Relaxed structures from a DFT study of interstitial Cl in PbSe (Fm-3m)

They can include metastable forms and reference structures, such as a clean host or a free molecule. Learned potentials proposed many of the starting structures, and made any amorphous part.

A periodic cell (ClPb27Se27, charge -1), relaxed in r2SCAN+rVV10 with forces of up to 0.10 eV/Å left:
55
Lattice="9.2109 0 -9.2109 0 9.2109 -9.2109 9.2109 9.2109 0" pbc="T T T"
Se 12.048 12.069 -15.592
Se 15.581 15.581 -15.586
Se 9.22 9.212 -15.354
Cl 13.813 13.799 -13.811
Se 9.217 6.14 -12.27
Se 6.135 9.177 -12.287
Pb 9.208 9.206 -12.283
Se 12.273 9.256 -12.272
Se 9.187 12.266 -12.273
Pb 6.255 6.165 -12.171
Pb 12.155 12.255 -12.154
Se 15.593 12.064 -12.049
Se 12.042 15.582 -12.047
Pb 6.165 3.043 -9.191
Se 9.213 3.061 -9.209
Se 6.151 6.142 -9.208
Pb 9.209 6.148 -9.209
Se 12.268 6.142 -9.219
Pb 3.048 6.168 -9.195
Se 3.07 9.211 -9.205
Pb 6.14 9.206 -9.215
Se 9.21 9.206 -9.212
Pb 12.28 9.206 -9.21
Se 15.351 9.209 -9.22
Se 6.148 12.265 -9.237
Pb 9.208 12.266 -9.209
Se 12.273 12.269 -9.185
Se 9.211 15.338 -9.212
Pb 9.211 18.417 -9.212
Pb 12.175 6.165 -6.252
Pb 6.257 12.253 -6.258
Pb 6.156 0.016 -6.16
Pb 9.195 3.043 -6.164
Se 9.209 6.141 -6.153
Pb 0.015 6.165 -6.165
Pb 3.055 9.206 -6.159
Se 6.151 9.251 -6.151
Pb 3.099 3.065 -6.116
Se 6.098 3.123 -6.096
Se 3.115 6.095 -6.099
Pb 6.111 6.131 -6.108
Pb 9.213 9.205 -6.141
Se 12.288 9.18 -6.136
Se 9.239 12.267 -6.149
Pb 3.053 0.014 -3.055
Se 3.118 3.125 -3.115
Pb 6.119 3.067 -3.096
Pb 3.104 6.138 -3.105
Se 6.092 6.092 -3.116
Pb 6.155 9.201 -3.057
Se 9.204 9.21 -3.071
Pb 0.021 3.043 -3.047
Pb 9.191 6.166 -3.049
Pb 3.049 3.041 -0.019
Pb 6.163 6.162 -0.017

A periodic cell (ClPb27Se27, charge +1), relaxed in r2SCAN+rVV10 with forces of up to 0.15 eV/Å left:
55
Lattice="9.2109 0 -9.2109 0 9.2109 -9.2109 9.2109 9.2109 0" pbc="T T T"
Cl 12.275 11.972 -15.789
Pb 6.2 9.232 -15.386
Se 9.222 9.271 -15.371
Se 15.345 15.429 -15.429
Pb 18.312 15.4 -15.407
Pb 15.393 12.346 -15.319
Se 12.281 13.92 -13.752
Pb 15.334 15.279 -12.363
Se 9.172 6.075 -12.303
Se 12.275 9.009 -12.346
Se 6.136 9.142 -12.319
Pb 9.167 9.135 -12.293
Se 15.372 12.173 -12.265
Pb 9.193 15.272 -12.334
Pb 6.247 12.21 -12.248
Se 9.205 12.178 -12.249
Se 12.272 15.501 -11.994
Pb 12.388 11.856 -11.887
Se 12.295 6.05 -9.453
Se 6.147 6.109 -9.26
Pb 9.121 6.104 -9.29
Se 3.063 9.121 -9.269
Pb 12.284 9.138 -9.282
Pb 6.232 3.031 -9.189
Se 9.198 3.03 -9.189
Pb 6.144 9.167 -9.248
Se 9.212 9.174 -9.231
Se 15.33 9.187 -9.243
Se 6.12 12.243 -9.219
Pb 9.169 12.239 -9.191
Se 9.206 15.316 -9.228
Pb 9.214 18.378 -9.235
Pb 3.038 6.039 -9.055
Se 12.249 12.21 -9.03
Pb 12.175 6.541 -6.619
Se 6.219 3.114 -6.152
Pb 6.173 6.188 -6.197
Se 9.185 6.231 -6.19
Pb 3.067 9.059 -6.221
Se 6.117 9.263 -6.174
Pb 9.146 9.268 -6.159
Se 12.279 9.385 -6.165
Pb 3.127 3.108 -6.107
Pb 9.204 3.137 -6.073
Se 3.066 6.154 -6.146
Se 9.128 12.331 -6.135
Pb 3.054 6.042 -3.161
Se 3.058 3.001 -3.134
Se 6.18 6.072 -3.108
Pb 6.209 9.108 -3.1
Se 9.216 9.143 -3.093
Pb 12.292 9.271 -3.146
Pb 9.189 12.216 -3.038
Pb 3.09 2.955 -0.23
Pb 6.165 6.106 -0.072

A periodic cell (ClPb27Se27, charge +1), relaxed in r2SCAN+rVV10 with forces of up to 0.16 eV/Å left:
55
Lattice="9.2109 0 -9.2109 0 9.2109 -9.2109 9.2109 9.2109 0" pbc="T T T"
Pb 15.281 15.286 -18.401
Se 9.232 9.071 -15.371
Pb 15.272 12.142 -15.259
Pb 9.166 12.164 -15.337
Se 12.236 12.189 -15.273
Se 15.374 15.111 -15.236
Se 6.228 10.733 -13.825
Pb 9.146 9.267 -12.387
Pb 9.233 3.082 -12.266
Pb 12.142 6.142 -12.276
Pb 15.181 9.236 -12.306
Pb 15.274 15.148 -12.251
Se 9.202 6.18 -12.224
Se 12.179 9.243 -12.233
Pb 12.165 12.312 -12.244
Se 15.389 12.258 -12.232
Se 9.233 12.361 -12.182
Se 12.306 15.381 -12.21
Cl 6.186 8.838 -11.761
Pb 6.067 12.652 -11.81
Se 15.38 9.153 -9.373
Pb 15.302 12.181 -9.346
Pb 12.177 3.025 -9.16
Pb 9.118 6.097 -9.225
Se 3.086 9.168 -9.164
Se 9.214 9.166 -9.194
Pb 12.112 9.159 -9.242
Pb 9.216 12.223 -9.164
Se 9.21 15.302 -9.152
Pb 12.196 15.289 -9.214
Se 9.207 3.033 -9.147
Se 6.146 6.046 -9.083
Se 12.303 6.104 -9.137
Se 12.271 12.24 -9.124
Se 6.14 12.2 -8.966
Pb 6.056 9.086 -8.932
Pb 15.118 8.742 -6.524
Se 6.135 3.124 -6.361
Pb 2.92 9.094 -6.187
Pb 9.171 9.114 -6.189
Pb 9.179 15.233 -6.165
Se 3.073 6.045 -6.06
Se 9.204 6.034 -6.08
Pb 12.143 6.003 -6.145
Pb 6.053 6.139 -6.088
Se 12.236 9.089 -6.111
Se 9.225 12.188 -6.072
Pb 12.216 12.175 -6.107
Se 6.165 9.086 -6.022
Pb 9.193 6.176 -3.087
Pb 12.217 9.248 -3.111
Se 3.082 3.132 -2.964
Se 6.173 6.306 -2.982
Se 9.318 9.247 -3.049
Pb 9.185 9.159 -0.055

A periodic cell (ClPb27Se27, charge +1), relaxed in r2SCAN+rVV10 with forces of up to 0.14 eV/Å left:
55
Lattice="9.2109 0 -9.2109 0 9.2109 -9.2109 9.2109 9.2109 0" pbc="T T T"
Cl 12.741 12.344 -15.806
Se 9.102 9.166 -15.499
Pb 9.205 6.23 -15.401
Se 15.292 15.329 -15.449
Pb 15.347 18.373 -15.384
Pb 12.249 9.303 -15.209
Se 10.83 12.166 -13.911
Se 9.275 6.091 -12.394
Se 6.196 9.164 -12.378
Se 15.547 12.228 -12.449
Pb 6.287 6.159 -12.314
Pb 9.333 9.143 -12.296
Pb 9.331 15.326 -12.319
Se 12.365 15.342 -12.255
Pb 12.415 6.224 -12.214
Pb 3.187 9.157 -12.229
Se 12.375 9.153 -12.222
Se 9.169 12.185 -12.205
Pb 12.733 12.384 -11.865
Se 9.249 3.012 -9.423
Se 6.199 12.243 -9.369
Se 6.156 6.091 -9.317
Pb 9.292 6.165 -9.278
Se 9.226 9.158 -9.314
Se 15.371 9.181 -9.312
Pb 15.426 12.245 -9.318
Se 9.232 15.293 -9.33
Pb 9.293 18.347 -9.259
Se 12.29 6.11 -9.232
Pb 3.164 6.209 -9.154
Se 3.082 9.181 -9.221
Pb 6.217 9.187 -9.234
Pb 9.317 12.238 -9.151
Pb 6.226 15.33 -9.247
Pb 12.375 9.169 -9.13
Se 12.293 12.231 -8.991
Pb 8.778 3.149 -6.58
Se 5.893 3.025 -6.282
Se 9.113 6.123 -6.293
Se 9.235 12.222 -6.251
Pb 6.38 12.273 -6.261
Pb 6.146 6.208 -6.179
Se 3.005 6.34 -6.156
Pb 9.235 9.144 -6.167
Se 6.071 9.189 -6.23
Pb 2.994 3.29 -6.066
Pb 12.29 6.214 -6.075
Se 12.221 9.127 -6.137
Pb 6.11 3.034 -3.182
Se 6.199 6.092 -3.177
Se 9.27 9.126 -3.177
Pb 9.348 12.245 -3.198
Se 3.173 3.014 -3.104
Pb 6.27 9.148 -3.098
Pb 3.204 3.058 -0.231

A periodic cell (ClPb27Se27, charge -1), relaxed in r2SCAN+rVV10:
55
Lattice="9.2109 0 -9.2109 0 9.2109 -9.2109 9.2109 9.2109 0" pbc="T T T"
Pb 15.23 12.209 -15.395
Se 12.27 12.27 -15.357
Se 15.32 15.321 -15.318
Pb 9.059 6.156 -15.154
Se 9.041 9.37 -15.022
Pb 12.228 12.212 -12.392
Se 12.308 9.19 -12.305
Se 12.301 15.321 -12.303
Pb 15.318 15.331 -12.294
Se 6.165 9.2 -12.246
Pb 9.154 9.236 -12.214
Se 9.264 12.234 -12.234
Se 15.394 12.276 -12.234
Se 9.243 6.095 -12.145
Cl 8.649 14.741 -9.799
Pb 18.17 9.512 -9.469
Se 3.392 9.367 -9.363
Pb 3.251 6.169 -9.341
Pb 6.199 9.24 -9.258
Pb 12.263 9.22 -9.308
Se 6.279 6.107 -9.176
Pb 15.163 6.125 -9.216
Pb 9.205 6.154 -9.217
Se 12.269 6.174 -9.192
Se 15.335 9.171 -9.163
Pb 9.203 12.075 -9.217
Se 6.192 12.248 -9.152
Se 12.317 12.341 -9.204
Pb 15.289 12.301 -9.243
Se 9.287 3.228 -9.141
Se 9.344 9.177 -9.08
Se 1.026 7.421 -8.166
Pb 2.737 8.982 -6.453
Pb 12.223 6.098 -6.195
Se 9.231 6.173 -6.177
Pb 9.104 9.217 -6.162
Pb 15.25 9.196 -6.159
Pb 12.208 12.239 -6.203
Se 6.149 3.067 -6.096
Pb 9.139 3.072 -6.138
Pb 6.086 6.119 -6.128
Se 6.109 9.19 -6.109
Se 12.274 9.201 -6.139
Se 9.212 12.342 -6.103
Se 3.206 6.017 -6.004
Pb 9.198 6.115 -3.282
Pb 6.025 9.179 -3.178
Pb 12.255 9.196 -3.163
Se 3.109 3.067 -3.058
Pb 6.096 3.054 -3.107
Pb 3.078 6.119 -3.116
Se 6.142 6.131 -3.065
Se 9.252 9.154 -3.094
Pb 9.171 12.295 -3.126
Pb 3.07 3.079 -0.063

A periodic cell (ClPb27Se27, charge +1), relaxed in r2SCAN+rVV10 with forces of up to 0.24 eV/Å left:
55
Lattice="9.2109 0 -9.2109 0 9.2109 -9.2109 9.2109 9.2109 0" pbc="T T T"
Pb 12.285 12.335 -18.351
Se 9.147 9.204 -15.431
Se 12.219 12.256 -15.351
Se 15.287 15.355 -15.44
Pb 12.286 15.285 -15.293
Pb 6.073 9.214 -15.216
Cl 11.993 9.155 -12.589
Se 9.227 6.138 -12.359
Pb 9.071 9.21 -12.401
Se 9.227 12.259 -12.361
Se 15.396 12.294 -12.442
Pb 6.218 6.084 -12.292
Pb 3.096 9.213 -12.273
Se 6.154 9.205 -12.315
Pb 6.233 12.346 -12.292
Se 12.292 15.231 -12.288
Pb 9.283 15.289 -12.289
Pb 12.404 12.298 -12.177
Se 13.994 9.218 -10.59
Se 9.138 3.075 -9.285
Se 6.046 6.104 -9.317
Pb 0.149 9.211 -9.3
Pb 6.072 9.232 -9.286
Se 8.983 9.212 -9.295
Se 6.043 12.372 -9.321
Se 9.132 15.354 -9.289
Pb 6.157 3.07 -9.206
Pb 3.07 6.08 -9.152
Pb 9.168 6.088 -9.212
Se 12.139 6.114 -9.186
Pb 15.354 6.195 -9.223
Se 3.049 9.2 -9.217
Pb 9.173 12.342 -9.212
Se 12.132 12.29 -9.182
Pb 11.843 9.198 -8.859
Se 15.642 9.247 -8.94
Se 6.067 9.213 -6.375
Pb 2.97 9.206 -6.299
Se 6.079 3.076 -6.225
Pb 6.151 6.095 -6.195
Se 9.15 6.151 -6.213
Pb 9.139 9.21 -6.225
Pb 6.155 12.34 -6.197
Se 9.15 12.261 -6.212
Pb 9.215 15.339 -6.155
Pb 3.08 3.121 -6.093
Pb 9.219 3.082 -6.149
Se 3.007 6.137 -6.141
Se 12.24 9.193 -5.996
Pb 6.52 9.204 -3.527
Se 6.181 6.121 -3.226
Pb 0.068 3.121 -3.074
Se 3.076 3.115 -3.082
Se 9.381 9.195 -3.125
Pb 3.177 6.078 -2.984

A periodic cell (ClPb27Se27, charge +1), relaxed in r2SCAN+rVV10 with forces of up to 0.18 eV/Å left:
55
Lattice="9.2109 0 -9.2109 0 9.2109 -9.2109 9.2109 9.2109 0" pbc="T T T"
Se 12.18 12.289 -15.46
Se 9.113 9.185 -15.423
Se 15.257 15.332 -15.369
Pb 18.372 15.397 -15.44
Pb 9.089 12.267 -15.169
Cl 15.153 12.329 -12.553
Se 9.206 6.121 -12.421
Se 12.297 9.222 -12.387
Pb 12.154 12.286 -12.424
Se 12.283 15.339 -12.387
Pb 6.171 6.222 -12.262
Se 6.13 9.194 -12.31
Pb 9.24 9.16 -12.316
Se 9.237 12.246 -12.282
Se 7.982 2.875 -10.446
Pb 9.164 6.097 -9.25
Se 12.189 6.132 -9.316
Se 9.107 9.108 -9.312
Se 3 9.189 -9.321
Pb 12.19 9.155 -9.266
Pb 18.37 9.229 -9.266
Pb 3.251 12.264 -9.35
Pb 9.127 12.269 -9.294
Se 12.017 12.277 -9.328
Se 9.103 15.411 -9.316
Pb 12.196 15.397 -9.268
Se 6 6.111 -9.231
Pb 15.304 6.196 -9.189
Pb 6.099 9.144 -9.197
Se 15.173 9.141 -9.196
Se 6.143 12.237 -9.235
Pb 14.878 12.326 -8.909
Se 9.604 3.074 -8.815
Se 9.096 12.27 -6.384
Pb 6.002 12.275 -6.3
Pb 12.163 12.28 -6.261
Se 2.982 6.127 -6.237
Se 9.115 6.128 -6.231
Pb 12.219 6.152 -6.21
Pb 3.003 9.211 -6.216
Pb 9.161 9.152 -6.228
Se 12.195 9.222 -6.236
Pb 15.284 9.154 -6.156
Pb 6.086 6.2 -6.143
Se 6.047 9.214 -6.147
Se 6.058 3.068 -6.049
Pb 9.52 12.34 -3.531
Se 3.197 3.076 -3.164
Se 9.242 9.15 -3.248
Pb 6.148 3.073 -3.079
Pb 3.084 6.208 -3.135
Se 6.123 6.226 -3.11
Pb 9.253 6.202 -3.118
Pb 12.278 9.161 -3.145
Pb 6.19 9.145 -3.04

A periodic cell (ClPb27Se27, charge -1), relaxed in r2SCAN+rVV10:
55
Lattice="9.2109 0 -9.2109 0 9.2109 -9.2109 9.2109 9.2109 0" pbc="T T T"
Se 15.244 15.285 -15.481
Se 9.203 9.15 -15.395
Pb 9.428 12.244 -15.357
Se 12.323 12.274 -15.36
Pb 15.326 18.186 -15.402
Pb 9.172 6.156 -15.311
Pb 12.262 9.186 -15.331
Pb 12.319 15.339 -15.252
Se 15.34 12.215 -12.416
Se 9.202 6.102 -12.312
Pb 6.205 6.159 -12.347
Se 6.119 9.149 -12.307
Pb 9.226 9.191 -12.293
Se 12.277 9.18 -12.274
Se 9.233 12.243 -12.282
Pb 12.316 6.123 -12.186
Pb 3.1 9.135 -12.205
Pb 12.275 12.251 -12.233
Pb 9.342 15.316 -12.176
Se 12.275 15.306 -12.247
Pb 6.155 12.242 -12.077
Se 6.332 6.255 -9.534
Pb 15.521 12.27 -9.409
Pb 6.186 9.179 -9.258
Se 12.165 12.124 -9.34
Se 9.27 3.004 -9.238
Pb 9.33 6.117 -9.199
Se 12.317 6.094 -9.198
Pb 0.102 9.128 -9.207
Se 3.113 9.163 -9.19
Se 9.238 9.175 -9.24
Pb 12.328 9.151 -9.191
Se 15.388 9.232 -9.235
Pb 3.144 12.219 -9.158
Pb 9.279 12.246 -9.239
Se 6.149 12.273 -9.182
Pb 6.266 15.335 -9.195
Se 9.268 15.302 -9.241
Pb 3.421 5.887 -8.894
Se 5.137 4.311 -7.178
Se 9.254 6.064 -6.186
Pb 9.244 9.213 -6.153
Se 6.111 9.334 -6.187
Se 9.1 12.213 -6.173
Se 12.277 9.236 -6.126
Pb 6.163 12.266 -6.142
Se 2.774 6.255 -5.976
Pb 12.115 12.279 -6.006
Pb 6.417 6.406 -5.885
Cl 6.739 2.412 -5.55
Pb 0.033 3.039 -3.068
Pb 6.154 9.216 -3.068
Se 9.203 9.177 -3.1
Se 3.068 3.011 -3.034
Se 6.118 6.062 -3.049

A periodic cell (ClPb64Se64, charge -1), relaxed in r2SCAN+rVV10:
129
Lattice="-12.2813 0 12.2813 0 12.2813 12.2813 -12.2813 12.2813 0" pbc="T T T"
Pb -0.003 0.004 0.004
Pb -3.067 3.069 0.002
Pb -6.101 6.108 0.025
Pb -9.248 9.251 0.022
Pb -3.065 0.004 3.066
Pb -6.144 3.087 3.087
Se -3.068 3.07 3.068
Pb -0.002 3.069 3.068
Pb -9.204 6.148 3.09
Pb -3.085 6.147 3.087
Se -6.15 6.152 3.137
Pb -12.266 9.208 3.084
Se -9.201 9.206 3.139
Pb -6.144 9.209 3.087
Se -12.28 12.284 3.071
Pb -9.205 12.272 3.087
Pb -6.103 0.022 6.103
Pb -9.205 3.089 6.145
Se -6.148 3.134 6.148
Pb -3.086 3.088 6.145
Pb -12.261 6.148 6.147
Se -9.236 6.122 6.114
Pb -0.024 6.109 6.102
Pb -6.146 6.15 6.148
Pb -15.329 9.25 6.103
Se -12.212 9.206 6.15
Pb -9.201 9.209 6.15
Se -6.114 9.241 6.114
Pb -3.087 9.208 6.145
Se -9.202 12.224 6.149
Se -15.314 12.321 6.14
Pb -12.264 12.272 6.146
Pb -6.144 12.272 6.144
Se -12.316 15.317 6.141
Pb -9.247 15.337 6.104
Se -3.136 6.152 6.151
Pb -9.248 0.022 9.247
Pb -12.264 3.088 9.206
Se -9.202 3.134 9.203
Pb -6.144 3.09 9.206
Pb -15.324 6.109 9.249
Se -6.113 6.121 9.237
Pb -3.09 6.148 9.205
Se -12.212 6.152 9.201
Pb -9.201 6.151 9.203
Se -15.344 9.209 9.203
Pb -12.263 9.209 9.207
Se -9.237 9.242 9.237
Pb -6.149 9.208 9.201
Se -3.139 9.206 9.202
Pb -0.022 9.251 9.248
Se -6.148 12.223 9.202
Se -18.427 12.293 9.204
Pb -15.345 12.29 9.206
Se -12.283 12.287 9.215
Pb -9.206 12.273 9.206
Pb -3.086 12.271 9.206
Pb -12.289 15.348 9.207
Pb -6.103 15.337 9.248
Se -15.349 15.351 9.214
Se -9.206 15.352 9.207
Se -12.291 18.431 9.205
Pb -18.33 9.3 9.3
Pb -9.31 18.342 9.31
Se -9.2 6.152 12.213
Se -6.149 9.206 12.212
Se -12.282 3.07 12.283
Pb -9.206 3.088 12.264
Se -15.311 6.142 12.321
Pb -12.263 6.147 12.265
Pb -6.146 6.148 12.261
Se -18.429 9.208 12.287
Pb -15.345 9.209 12.286
Se -12.285 9.218 12.286
Pb -9.206 9.208 12.264
Pb -3.084 9.209 12.267
Se -21.492 12.322 12.318
Pb -18.425 12.29 12.286
Se -15.351 12.283 12.281
Pb -12.282 12.283 12.282
Se -9.215 12.287 12.283
Pb -6.145 12.271 12.265
Se -3.07 12.284 12.281
Pb -9.206 15.349 12.289
Se -6.141 15.316 12.317
Se -18.418 15.35 12.283
Pb -15.352 15.354 12.28
Se -12.281 15.354 12.281
Se -15.348 18.419 12.284
Pb -12.29 18.429 12.291
Se -9.204 18.431 12.29
Se -12.319 21.494 12.319
Se -12.32 6.142 15.312
Pb -9.248 6.109 15.325
Se -15.346 9.217 15.346
Pb -12.285 9.209 15.347
Se -9.202 9.208 15.345
Pb -6.103 9.25 15.329
Se -18.417 12.287 15.349
Pb -9.206 12.29 15.347
Se -6.139 12.322 15.315
Se -21.491 15.316 15.315
Pb -18.425 15.348 15.343
Se -9.213 15.351 15.35
Se -18.427 18.43 15.342
Pb -15.341 18.428 15.343
Se -12.282 18.419 15.35
Se -15.313 21.495 15.313
Pb -15.351 12.283 15.35
Se -12.281 12.283 15.352
Se -15.35 15.353 15.351
Pb -12.279 15.354 15.352
Se -21.724 18.204 18.187
Se -18.195 21.716 18.195
Pb -9.299 9.299 18.332
Pb -18.324 18.343 18.326
Se -12.286 9.208 18.43
Se -15.348 12.287 18.417
Pb -12.284 12.289 18.427
Se -9.204 12.293 18.428
Pb -15.343 15.349 18.425
Se -18.425 15.352 18.426
Se -12.282 15.35 18.419
Se -15.341 18.43 18.428
Cl -19.957 19.953 19.96
Se -12.317 12.322 21.493
Se -15.314 15.316 21.492
Se -18.185 18.202 21.726
Se -21.72 21.717 21.719

A periodic cell (ClPb64Se64, charge +1), relaxed in r2SCAN+rVV10:
129
Lattice="-12.2813 0 12.2813 0 12.2813 12.2813 -12.2813 12.2813 0" pbc="T T T"
Se -9.211 9.164 3.045
Pb -9.209 12.089 3.026
Pb -3.052 0.023 3.064
Pb -6.119 3.104 3.085
Se -2.985 3.101 3.086
Se -6.13 6.17 3.051
Se -12.274 12.324 3.068
Pb -9.204 3.096 6.119
Se -9.21 6.098 6.078
Pb -6.111 6.13 6.119
Se -3.033 6.144 6.129
Pb -9.209 9.111 6.114
Se -12.284 9.18 6.125
Se -6.136 9.18 6.123
Se -9.21 12.06 6.088
Pb -12.311 12.241 6.136
Pb -18.394 12.296 6.136
Se -15.351 12.278 6.136
Se -6.129 3.065 6.152
Pb -15.312 15.335 6.177
Se -12.283 15.292 6.217
Pb -9.186 14.912 6.566
Se -9.211 3.048 9.141
Pb -9.215 6.118 9.099
Se -12.291 6.132 9.167
Se -6.135 6.133 9.167
Pb -3.064 6.14 9.194
Se -15.356 9.209 9.2
Pb -12.309 9.198 9.191
Se -9.211 9.203 9.191
Pb -6.113 9.198 9.189
Se -3.065 9.21 9.2
Se -18.421 12.277 9.201
Pb -15.355 12.268 9.212
Se -12.276 12.269 9.21
Se -6.145 12.269 9.209
Pb -3.067 12.266 9.212
Pb -18.401 15.344 9.206
Se -15.356 15.348 9.229
Se -12.287 18.412 9.193
Pb -9.209 12.189 9.262
Pb -12.319 15.344 9.26
Pb -6.096 15.342 9.262
Se -9.213 15.351 9.428
Pb -9.215 18.375 9.396
Pb -9.208 3.04 12.066
Se -9.211 6.099 12.06
Pb -12.319 6.149 12.227
Pb -6.113 6.147 12.228
Pb -9.212 9.275 12.183
Se -21.492 12.245 12.234
Pb -12.278 0.012 12.281
Pb -15.331 3.076 12.291
Se -12.277 3.082 12.308
Pb -18.405 6.149 12.284
Se -15.356 6.15 12.263
Se -18.42 9.217 12.268
Pb -15.353 9.228 12.258
Se -12.277 9.226 12.261
Se -6.145 9.225 12.26
Pb -3.066 9.226 12.258
Pb -18.422 12.295 12.279
Se -15.355 12.291 12.276
Pb -12.304 12.291 12.279
Se -9.211 12.27 12.262
Pb -6.115 12.292 12.277
Se -3.066 12.291 12.276
Se -18.428 15.363 12.306
Pb -15.369 15.36 12.289
Se -12.294 15.361 12.325
Se -6.127 15.361 12.324
Se -15.351 18.432 12.264
Pb -12.307 18.433 12.284
Se -9.213 18.412 12.336
Se -12.283 21.5 12.269
Pb -9.208 15.355 12.381
Pb -9.23 6.586 14.902
Cl -21.492 15.009 14.981
Pb -15.328 6.192 15.322
Se -12.286 6.23 15.279
Pb -18.405 9.226 15.334
Se -15.357 9.245 15.34
Pb -12.323 9.277 15.333
Pb -6.104 9.273 15.332
Se -9.21 9.448 15.344
Se -18.427 12.321 15.347
Pb -15.369 12.308 15.343
Se -12.291 12.341 15.347
Se -6.13 12.339 15.345
Pb -9.21 12.392 15.338
Se -18.425 18.509 15.28
Pb -15.39 18.473 15.322
Se -12.295 18.451 15.333
Se -15.348 21.526 15.339
Pb -12.302 21.506 15.335
Pb -12.293 3.137 15.404
Pb -18.407 15.417 15.402
Se -15.437 15.383 15.367
Pb -12.297 15.388 15.369
Se -9.211 15.417 15.408
Pb -9.218 18.415 15.361
Se -21.496 17.008 16.987
Pb -15.339 9.205 18.413
Se -12.285 9.207 18.404
Pb -9.21 9.405 18.366
Pb -18.382 12.238 18.416
Se -15.345 12.278 18.417
Pb -12.301 12.297 18.419
Se -9.209 12.348 18.392
Se -12.294 15.346 18.436
Pb -24.55 18.406 18.397
Pb -18.44 18.409 18.394
Se -15.388 18.426 18.412
Pb -12.316 18.412 18.401
Se -18.418 21.486 18.403
Pb -15.358 21.49 18.412
Se -18.418 15.292 18.495
Pb -15.374 15.335 18.457
Se -21.494 18.682 18.673
Pb -12.275 9.196 21.472
Se -12.282 12.277 21.484
Se -15.346 15.349 21.511
Pb -12.296 15.343 21.486
Se -18.417 18.412 21.472
Pb -15.365 18.422 21.474
Se -21.492 21.479 21.467
Pb -18.429 21.48 21.471
Pb -21.491 24.518 21.481
Pb -21.493 21.493 24.513

A periodic cell (ClPb27Se27, charge -1), relaxed in r2SCAN+rVV10 with forces of up to 0.21 eV/Å left:
55
Lattice="9.2109 0 -9.2109 0 9.2109 -9.2109 9.2109 9.2109 0" pbc="T T T"
Pb 15.564 15.443 -18.238
Se 9.018 9.371 -15.548
Se 12.299 12.239 -15.422
Pb 9.286 12.29 -15.305
Pb 15.55 12.415 -15.267
Se 14.868 15.538 -15.254
Pb 9.808 6.767 -14.772
Se 12.173 9.171 -12.406
Se 12.19 15.317 -12.386
Pb 3.12 9.219 -12.252
Se 6.053 9.249 -12.305
Se 9.162 12.248 -12.287
Pb 12.327 12.293 -12.262
Se 15.288 12.282 -12.305
Pb 6.102 6.172 -12.245
Pb 15.38 9.248 -12.219
Pb 6.201 12.331 -12.206
Se 9.035 6.049 -12.143
Pb 9.206 9.324 -12.146
Se 9.327 15.546 -9.718
Se 9.218 3.119 -9.278
Pb 3.128 6.167 -9.266
Se 12.359 6.158 -9.326
Se 3.068 9.247 -9.317
Se 9.193 9.339 -9.29
Se 15.324 9.278 -9.256
Se 12.278 12.28 -9.297
Se 6.137 6.195 -9.242
Pb 9.309 6.171 -9.201
Pb 12.367 9.246 -9.204
Pb 3.173 12.325 -9.172
Se 6.132 12.312 -9.241
Pb 6.252 3.16 -9.122
Pb 6.232 9.273 -9.143
Pb 9.319 12.417 -9.033
Cl 8.32 14.445 -7.049
Se 9.013 5.946 -6.363
Se 3.22 6.039 -6.334
Se 12.199 9.19 -6.254
Se 6.093 3.109 -6.156
Pb 3.227 9.315 -6.168
Se 6.078 9.341 -6.178
Pb 6.096 0.048 -6.074
Pb 3.097 3.043 -6.113
Pb 6.167 6.17 -6.072
Pb 12.153 6.166 -6.134
Pb 9.272 9.041 -6.097
Se 9.3 11.737 -6.066
Pb 9.236 6.178 -3.22
Se 9.114 9.197 -3.169
Pb 0.051 3.048 -3.065
Se 3.03 3.028 -3.126
Pb 3.187 6.116 -2.98
Se 6.045 6.161 -3.011
Pb 0.087 0.054 -0.058

A periodic cell (ClPb27Se27, charge -1), relaxed in r2SCAN+rVV10 with forces of up to 0.12 eV/Å left:
55
Lattice="9.2109 0 -9.2109 0 9.2109 -9.2109 9.2109 9.2109 0" pbc="T T T"
Se 16.456 17.292 -17.331
Pb 18.137 15.661 -15.653
Pb 12.249 9.271 -15.352
Pb 15.297 12.306 -15.39
Se 12.306 12.344 -15.331
Se 9.39 9.423 -15.205
Se 15.217 15.217 -15.08
Pb 12.186 6.205 -12.399
Pb 18.375 12.39 -12.421
Se 9.246 6.209 -12.311
Pb 9.241 9.271 -12.342
Se 12.278 9.273 -12.314
Se 9.255 12.342 -12.285
Pb 12.238 12.323 -12.348
Pb 15.305 15.341 -12.251
Se 12.318 15.423 -12.275
Se 6.174 9.297 -12.155
Se 15.413 12.361 -12.239
Cl 14.717 9.721 -9.877
Se 9.503 15.226 -9.368
Pb 9.194 6.15 -9.318
Pb 9.198 12.307 -9.291
Pb 12.334 15.347 -9.284
Se 9.291 3.063 -9.223
Pb 6.133 3.197 -9.245
Se 12.309 6.244 -9.192
Pb 6.136 9.204 -9.242
Se 9.156 9.206 -9.206
Se 3.223 9.299 -9.209
Pb 12.047 9.26 -9.233
Se 6.228 12.162 -9.155
Se 12.35 12.36 -9.18
Se 6.272 6.106 -9.109
Pb 9.148 3.154 -6.226
Pb 6.058 6.148 -6.183
Se 9.224 6.216 -6.154
Pb 12.199 6.185 -6.191
Se 6.175 9.198 -6.224
Pb 9.161 9.293 -6.217
Se 9.214 12.364 -6.163
Pb 12.164 12.393 -6.215
Se 6.154 3.057 -6.087
Se 3.069 6.211 -6.132
Se 12.246 9.296 -6.144
Pb 5.958 0.047 -5.917
Pb 6.144 9.261 -3.334
Pb 9.19 6.183 -3.178
Se 3.117 3.13 -3.054
Pb 6.105 3.106 -3.116
Se 6.187 6.243 -3.07
Se 9.234 9.293 -3.13
Pb 12.261 9.258 -3.104
Pb 0.24 0.046 -0.193
Pb 5.966 5.944 -0.197
Pb 3.047 3.108 -0.061
